Computed values

Ti₂VC₃ (I4/mmm) was studied in PBEsol, where its average DOS within approximately ±0.2 eV of the Fermi level equals 0.349 states/eV per atom, its G_Hill equals 203.7 GPa, its Young's modulus (Voigt–Reuss–Hill average) equals 493.9 GPa, its elastic tensor component C11 equals 538.9 GPa, its elastic tensor component C12 equals 188.2 GPa and its elastic tensor component C13 equals 127.4 GPa. Within LDA, L21 ZrNi₂Sn is found to have an average DOS within approximately ±0.2 eV of the Fermi level of 0.552 states/eV per atom and a mean Fermi speed of 3.874 10⁵ m/s. Au₂CuAl (I-4m2) was studied in PBEsol, where its average DOS within approximately ±0.2 eV of the Fermi level equals 0.244 states/eV per atom, its G_Hill equals 30.48 GPa, its Young's modulus (Voigt–Reuss–Hill average) equals 86.00 GPa, its elastic tensor component C11 equals 184.3 GPa, its elastic tensor component C12 equals 175.3 GPa and its elastic tensor component C13 equals 126.5 GPa. anti-CdI2-type Ta₂C (pressure: 3 GPa) was studied in r²SCAN, where its average DOS within approximately ±0.2 eV of the Fermi level equals 0.217 states/eV per atom, its mean Fermi speed equals 5.012 10⁵ m/s, its Drude ħω_p (rms average over x, y and z) equals 3.845 eV, its in-plane Drude plasma frequency equals 3.703 eV, its direction-averaged ρλ equals 22.20 10⁻¹⁶ Ω m² and its in-plane ρλ product equals 23.81 10⁻¹⁶ Ω m². α-Ta (+1.5% biaxial strain parallel to (001)) was studied in PBE, where its average DOS within approximately ±0.2 eV of the Fermi level equals 1.376 states/eV per atom, its mean Fermi speed equals 5.733 10⁵ m/s, its Drude ħω_p (rms average over x, y and z) equals 8.590 eV, its in-plane Drude plasma frequency equals 8.459 eV, its c-axis unscreened plasma energy equals 8.845 eV and its direction-averaged ρλ equals 4.345 10⁻¹⁶ Ω m². Measurements on unstrained Ta (Im-3m) find a plasma energy of 7.2 eV (295 K, Drude fit) and a plasma energy of 6.2 eV. Within LDA, LiAgGe (P6₃/mmc) is found to have an average DOS within approximately ±0.2 eV of the Fermi level of 0.295 states/eV per atom. AlB2-type MgB₂ (under uniaxial strain of -0.8% in the [0001] direction) was studied in LDA, where its average DOS within approximately ±0.2 eV of the Fermi level equals 0.234 states/eV per atom and its mean Fermi speed equals 8.391 10⁵ m/s. Within r²SCAN, Ta₂RuAl (I4/mmm) (fixed Ta₂RuCu cell) is found to have an average DOS within approximately ±0.2 eV of the Fermi level of 0.898 states/eV per atom, a mean Fermi speed of 4.394 10⁵ m/s, a Drude ħω_p (rms average over x, y and z) of 6.199 eV, an in-plane Drude plasma frequency of 5.615 eV, a c-axis unscreened plasma energy of 7.228 eV and a direction-averaged ρλ of 6.883 10⁻¹⁶ Ω m². Within PBE, Mo (pressure: 5 GPa) is found to have an average DOS within approximately ±0.2 eV of the Fermi level of 0.627 states/eV per atom, a mean Fermi speed of 7.881 10⁵ m/s, a G_Hill of 124.0 GPa, a Young's modulus (Voigt–Reuss–Hill average) of 324.5 GPa, an elastic tensor component C11 of 489.8 GPa and an elastic tensor component C12 of 178.2 GPa. Experimentally, Mo (Im-3m) at ambient pressure has a Young's modulus of 324 GPa (wire). Experimentally, Mo (bcc, Im-3m) at ambient pressure has a shear modulus of 125.6 GPa (polycrystal, 293 K), a C11 of 460 GPa and a C12 of 176 GPa (single crystal, 298 K). Heusler TiNi₂Ga was studied in PBEsol, where its average DOS within approximately ±0.2 eV of the Fermi level equals 0.831 states/eV per atom, its mean Fermi speed equals 2.744 10⁵ m/s, its G_Hill equals 58.68 GPa, its Young's modulus (Voigt–Reuss–Hill average) equals 159.3 GPa, its elastic tensor component C11 equals 219.0 GPa and its elastic tensor component C12 equals 169.5 GPa. Within PW91, Mg₂Sb (Fm-3m) is found to have an average DOS within approximately ±0.2 eV of the Fermi level of 0.666 states/eV per atom and a mean Fermi speed of 7.644 10⁵ m/s. Within LDA (VWN), NiB (Cmcm) (pressure: 12 GPa) is found to have an average DOS within approximately ±0.2 eV of the Fermi level of 0.267 states/eV per atom and a mean Fermi speed of 4.989 10⁵ m/s.